Computed values

rock-salt TiC (space group Fm-3m) by GGA-PBEsol => density of states within about 0.2 eV of the Fermi level 0.152 states/eV per atom, mean Fermi velocity 5.619 10⁵ m/s
alpha-Mn₃O₄ by RPBE (remark: not the ground state) => largest spin moment on one atom 4.500 μB [experiment: ordered moment = 4.65 μB (for Mn, the largest, on the Mn²⁺ site, at 4.2 K, by neutron diffraction)]
2H-MoTe2 (space group P63/mmc) by HSE06@PBE => theoretical widest gap near the Fermi level 1.093 eV, theoretical gap between filled and empty levels 1.093 eV [experiment: band gap = 1.0 eV (single crystal, resistivity versus temperature)]
(010) monoclinic In₅AlAs₆ surface (space group Cm, monoclinic), film 19.2 angstroms in thickness by GGA-PBEsol => ionization potential 4.91 eV
orthorhombic AlInMgO₄ (space group Imma, orthorhombic), Si dopant on an In site, 1 out of 4 by r²SCAN => lattice constant a 5.875 Å, lattice constant b 6.086 Å, lattice constant c 8.426 Å, mean distance from the doped site to its 6 nearest neighbours 1.817 Å, change in volume per atom -3.359 %
monoclinic Al₄GaAs₃Sb₂ (space group Cm, monoclinic), Si dopant on a Sb site (site 1 of 2), 1 out of 6 by r²SCAN => substitution energy 0.99 eV
(001) diamond cubic Si surface, slab thickness 5.4 Å, H-passivated by PW91 => ionization potential 5.43 eV
GeP, 2D sheet by PBEsol+D3 => electron affinity 3.92 eV